First-principles data

CrFeB8 (space group C2/m, No. 12) was studied in PW91 (remark: doubtful: it includes the strain energy of another functional's geometry), where its formation enthalpy equals -0.23 eV atom⁻¹.

Within Tersoff (force field), high quartz (SiO2) (ε_biax = +0.5% in the (0001) plane) (remark: without LO-TO splitting) is found to have a highest optical phonon frequency at Γ of 1238 cm⁻¹. In the lab, unstrained SiO2 (rutile (stishovite), P42/mnm) shows a highest zone-centre phonon of 967 cm⁻¹ (Raman scattering).

ordered AlP0.5As0.5 (space group P3m1, No. 156) (ε_biax = +1.5% in the (0001) plane) was studied in GFN1-xTB (tight binding), where its atomic volume equals 21.9 A^3/atom.

Within r²SCAN+rVV10, Ba2FeNbO6 (space group P4/mmm, No. 123) (remark: not the ground state) is found to have a calculated bandgap energy of 0.00 eV.